First-principles data

La2CuZnSi2 [P-6m2] by HSE → computed band gap 0.00 eV
In3AlP3As [Amm2], +2.4% biaxial strain in the (010) plane, other dimensions held by r²SCAN → wavenumber of the lowest-lying optical phonon at the Brillouin zone centre (negative if imaginary) 57.42 1/cm
SnMoS3Te [P3m1] by rVV10 → wavenumber of the lowest-lying optical phonon at the Brillouin zone centre (negative if imaginary) 19.53 1/cm
MnSb2 [I4/mcm] by LDA (VWN) → DOS within ~0.2 eV of E_F 0.566 states/eV per atom, largest atomic spin magnetic moment 3.190 μ_B; vs experiment: MnSb2 (Pnnm): ordered moment 2.7 μB (for Mn, 4 K, powder neutron diffraction)